Crystal  Space group  System  Theory  Remark  Result  expt.
MnV2O4  #227  -  DFT-PBEsol  -  bulk modulus 177 GPa  -
luberoite (Pt5Se4)  -  -  DFT-HSE06  -  formation energy -0.43 eV/atom  formation enthalpy = -265.4 kJ/mol (298 K)
zinc-blende InAs  F-43m  -  RPBE  -  bulk modulus 44 GPa  bulk modulus = 58.4 GPa
double perovskite Cs2NaFeCl6  Fm-3m  -  vdW-DF3-opt2  -  formation energy -1.71 eV/atom  -
Co2TiGa  Fm-3m  -  DFT-PBE  -  magnetic moment 0.25 μB/atom  saturation moment per atom = 0.188 μB (at 4.2 or 5 K)
1T-PtS2  -  -  HSEsol  -  computed band gap 1.78 eV  band gap = 0.7 eV (powder, quoted from Hulliger)
UB2  P6/mmm  -  BEEF-vdW  -  lattice constant a 3.092 Å; lattice constant c 4.021 Å  a = 3.136, c = 3.988 Å (AlB2 type)
Mg3Al2Si3O12  #230  structure from r2SCAN relaxation  HLE17  -  computed least direct gap 6.30 eV  band gap = 8.7 eV (pyrope, 300 K, normal-incidence specular reflectance)
InSb2Se4Br  #12  -  RPBE  it relaxed far from the starting structure  formation energy -0.39 eV/atom  -
langasite-type Sr3Ga3TaSi2O14  -  -  PBE+D3  -  formation energy -2.73 eV/atom  -
C15 NbCr2  -  -  r2SCAN+rVV10  -  formation energy 0.14 eV/atom  formation enthalpy = -20.9 kJ/mol
rock-salt BaTe  #225  -  DFT-PBEsol  -  lattice constant a 6.941 Å  a = 6.99 Å (powder, X-ray diffraction)